We ran DFT (PBEsol) on Sn$_2$Ge$_3$Si$_3$ (P3m1) (P = 4 GPa) (remark: without LO-TO splitting) and found that its highest zone-center phonon is 432 cm⁻¹.
We ran GFN1-xTB (tight binding) on Co$_2$Si (dicobalt silicide) (P6$_3$/mmc) (P = 6 GPa) and found that its volume is 11 Å³ per atom. As measured, Co2Si (Pnma) at ambient pressure has a volume of 10.89 Å³/atom (diffraction).
When a 2D form of WTe$_2$ (tungsten ditelluride) (cell parameters taken from SnTe$_2$) is calculated with PW91 (remark: doubtful: the average over energy may be far from the value at the Fermi level itself, and can even change the other way), the density of states within about 0.2 eV of the Fermi level is 1.009 states/eV per atom.
We ran MACE-MPA-0 (machine-learned potential) on Ni3Cu4 (I4/mmm) and found that its volume is 12 Å³ per atom.
We ran DFT (PBE) on TiSiCSn (Pmm2) and found that its density of states within about 0.2 eV of the Fermi level is 0.644 states/eV per atom, its mean Fermi velocity is 2.586 10⁵ m/s, its spin polarisation near the Fermi level is 5.49 % and its largest spin moment on one atom is 0.775 μB.
We ran MACE-MPA-0 (machine-learned potential) on TiGeSiO$_6$ (P2) (remark: without LO-TO splitting) and found that its highest zone-center phonon is 1011 cm⁻¹.
When Ge$_3$SiO$_8$ (Cmmm) is calculated with DFT (r2SCAN), the density is 5.789 g/cm³ and the mean distance to the nearest neighbour is 1.828 Å.
We ran DFT (LDA) on CoNi$_2$Ge$_6$ (P$\bar{3}$m1) (remark: doubtful: it includes the strain energy of another functional's geometry) and found that its formation energy is -0.2 eV per atom.